DFT results

Compound	Space group	Case	Theory	Result	measured
MgBe2Cl6	Ccce	-	r2SCAN+rVV10	net moment 0.0 μB per atom	-
AuCu3-type LaBi3	-	-	r2SCAN+rVV10	volume 31 Å³ per atom	-
Ca(SCN)2	P42/nmc	-	r²SCAN	electronic permittivity 3.38	-
SrGeO3	Pm-3m	-	r²SCAN	density 6.29 g/cm³; energy above competing phases 84 meV/atom; cohesive energy 5.28 eV/atom	SrGeO3 (triclinic, P-1): density = 4.47 g/cm³ (direct density measurement)
intermetallic HfAuAl	P-62m	element: Au	PBEsol, harmonic	root-mean-square displacement of Au along one axis at 298 K by PBEsol 0.071 Å	-
RbNa2HSe2	I4mm	-	PBE	energy of formation -0.8 eV per atom	-
tetragonal Na3SbS4	P-421c	-	r²SCAN	calculated Kane energy of the transition across the least direct gap 0.00 eV	-
thorium tin oxide ThSn2O4	I4/mmm	-	HSE06	calculated least direct gap 2.28 eV; density 7.46 g/cm³; energy above competing phases 75 meV/atom	-
KCd(CO3)F	P-6m2	-	DD-r2SCANH with spin-orbit coupling	excess of the least direct gap over the band gap by DD-r2SCANH 0.00 eV	-
AlB2-type ZrB2	-	-	r²SCAN	volume 10 Å³ per atom	volume = 10.18 Å³/atom (diffraction)
PdTa2S6	C2/m	-	r2SCAN+rVV10, from the Fermi surface	mean plasma frequency 0.80 eV	-
BaIn2Pb2	I4/mmm	-	r²SCAN	energy of formation -0.4 eV per atom	-
Sn3SeS2	P213	-	DD-r2SCANH with spin-orbit coupling	calculated band gap 2.1 eV	-
YHBr	R-3m	-	r2SCAN+rVV10	density 4.67 g/cm³; cohesive energy 4.18 eV/atom; states at Fermi level 0.151 per eV per atom	-
intermetallic Zr4PtCu	I422	-	PBEsol with the coupling to phonons	Sommerfeld coefficient γ 21.21 mJ/(mol K²)	-
BaPtP	P63/mmc	wavelength: 633, thickness: 10	r²SCAN	least plasma energy over polarisations 1.20 eV; width of the clear window above the lowest plasmon 0.00 eV; reflectance at 633 nm 56 %; plasmonic quality −ε1/ε2 at 633 nm 0.54; lightness L* 78; redness a* -6	-